TiMoN₂ (space group P6̄m2), +1% uniaxial strain along [0001] by PBE => lattice parameter along the a axis 2.874 Å, c-axis length 11.16 Å, D_calc 7.145 g/cm^3, nearest-neighbor distance averaged over all atoms 2.159 Å, shortest N–neighbor distance in the first coordination shell 2.135 Å, longest center-to-vertex distance in the N coordination polyhedron 2.200 Å
LaNbS₄ (space group Cm), at 2 GPa by PBE+D3(BJ) => lattice parameter along the a axis 10.68 Å, cell parameter along the b axis 3.623 Å, c-axis length 6.918 Å, D_calc 4.766 g/cm^3, nearest-neighbor distance averaged over all atoms 2.407 Å, shortest Nb–neighbor distance in the first coordination shell 2.360 Å
GaAl₂As₃ (space group P3m1) by PBEsol => lattice parameter along the a axis 4.014 Å, c-axis length 9.827 Å, D_calc 4.221 g/cm^3, nearest-neighbor distance averaged over all atoms 2.456 Å, shortest As–neighbor distance in the first coordination shell 2.454 Å, longest center-to-vertex distance in the As coordination polyhedron 2.463 Å
dolomite-type CaB₂SnO₆, at 3 GPa by PBEsol => lattice parameter along the a axis 4.856 Å, c-axis length 15.81 Å, D_calc 4.264 g/cm^3, nearest-neighbor distance averaged over all atoms 1.542 Å, shortest O–neighbor distance in the first coordination shell 1.379 Å, longest center-to-vertex distance in the O coordination polyhedron 1.379 Å [experiment: CaB2SnO6 (nordenskioldine, dolomite type, R-3) at ambient pressure: density = 4.2 g/cm³ (measured specific gravity); CaB2SnO6 (nordenskiöldine, R-3) at ambient pressure: a = 4.853 Å]
NaLiC2 (space group Imm2) by PBEsol (remark: doubtful) => lattice parameter along the a axis 3.980 Å
φ-AgIn2 (space group I4/mcm), +1.6% biaxial strain in the (001) plane by r2SCAN (remark: doubtful: the k-mesh, or the interpolation on it, may be too coarse) => lattice parameter along the a axis 6.967 Å, c-axis length 5.609 Å, shortest Ag–neighbor distance in the first coordination shell 2.804 Å, longest center-to-vertex distance in the Ag coordination polyhedron 2.988 Å, (001) out-of-plane strain -2.338 % [experiment: unstrained AgIn2 (CuAl2 type, I4/mcm): a = 6.883, c = 5.615 Å]
SrPbP (space group P6̄m2), at 2 GPa by PBE => lattice parameter along the a axis 4.831 Å, c-axis length 4.227 Å, D_calc 6.333 g/cm^3, nearest-neighbor distance averaged over all atoms 3.026 Å, shortest P–neighbor distance in the first coordination shell 2.789 Å, longest center-to-vertex distance in the P coordination polyhedron 2.789 Å
Ir₃Co₇ (space group P3m1), -0.5% biaxial strain in the (0001) plane by PBEsol => lattice parameter along the a axis 2.587 Å, c-axis length 20.21 Å, D_calc 14.02 g/cm^3, nearest-neighbor distance averaged over all atoms 2.478 Å, shortest Co–neighbor distance in the first coordination shell 2.420 Å, longest center-to-vertex distance in the Co coordination polyhedron 2.587 Å
antimony telluride (space group R3̄m), at 2 GPa by PBE+D3(BJ) => lattice parameter along the a axis 4.221 Å, c-axis length 29.31 Å, D_calc 6.898 g/cm^3, nearest-neighbor distance averaged over all atoms 3.011 Å, shortest Sb nearest-neighbor distance 2.984 Å [experiment: Sb2Te3 (R-3m) at ambient pressure: a = 4.275, c = 30.49 Å (300 K), density = 6.5 g/cm³ (300 K)]
NaZn2 (space group P6/mmm) by PBEsol => lattice parameter along the a axis 4.606 Å, c-axis length 2.946 Å, D_calc 4.716 g/cm^3, nearest-neighbor distance averaged over all atoms 2.755 Å, shortest Na–neighbor distance in the first coordination shell 2.946 Å, longest center-to-vertex distance in the Na coordination polyhedron 3.040 Å
Ca₅Ga₂As₆ (space group Pbam), -2.4% biaxial strain in the (100) plane by r2SCAN => lattice parameter along the a axis 11.52 Å, cell parameter along the b axis 12.86 Å, c-axis length 4.053 Å, D_calc 4.367 g/cm^3, nearest-neighbor distance averaged over all atoms 2.658 Å, shortest Ga–neighbor distance in the first coordination shell 2.461 Å [experiment: Ca5Ga2As6 (Pbam): a = 11.357, b = 13.224, c = 4.138 Å (diffraction, on the paper's own axes); unstrained Ca5Ga2As6 (orthorhombic, Pbam): density = 4.218 g/cm³ (X-ray density)]
WMo (space group R-3m), at 3 GPa by PBEsol => lattice parameter along the a axis 2.957 Å, c-axis length 12.46 Å, D_calc 14.78 g/cm^3, nearest-neighbor distance averaged over all atoms 2.688 Å, shortest W–neighbor distance in the first coordination shell 2.688 Å, longest center-to-vertex distance in the W coordination polyhedron 2.957 Å
LiNbO3 (space group P21/c), -0.75% uniaxial strain along [100] by PBEsol => lattice parameter along the a axis 6.153 Å, cell parameter along the b axis 8.208 Å, c-axis length 9.430 Å, D_calc 4.124 g/cm^3, nearest-neighbor distance averaged over all atoms 1.901 Å, shortest Li–neighbor distance in the first coordination shell 1.899 Å [experiment: unstrained LiNbO3 (point group 3m, R3c): density = 4.7 g/cm³ (single crystal)]
PbMgS2 (space group R3m), at 6 GPa by rev-vdW-DF2 => lattice parameter along the a axis 3.887 Å, c-axis length 22.88 Å, D_calc 4.920 g/cm^3, nearest-neighbor distance averaged over all atoms 2.461 Å, shortest Pb–neighbor distance in the first coordination shell 2.699 Å, longest center-to-vertex distance in the Pb coordination polyhedron 2.699 Å
HfTi₅N₆ (space group C2/m), +1.6% uniaxial strain along [100] by PBEsol => lattice parameter along the a axis 9.687 Å, cell parameter along the b axis 4.253 Å, c-axis length 6.016 Å, D_calc 7.093 g/cm^3, nearest-neighbor distance averaged over all atoms 2.095 Å, shortest N–neighbor distance in the first coordination shell 2.065 Å
InGa₃O₆ (space group Cm), +1.5% biaxial strain in the (001) plane by PBE => lattice parameter along the a axis 13.00 Å, cell parameter along the b axis 3.225 Å, c-axis length 5.963 Å, D_calc 5.729 g/cm^3, nearest-neighbor distance averaged over all atoms 1.916 Å, shortest Ga–neighbor distance in the first coordination shell 1.844 Å